DFT results

PET-OMat-S (machine-learned potential) gives NaInSe₂ (No. 122) a volume of 31.7 Å³ per atom. Measurements on NaInSe2 (R-3m) find a volume of 23.79 Å³/atom (diffraction).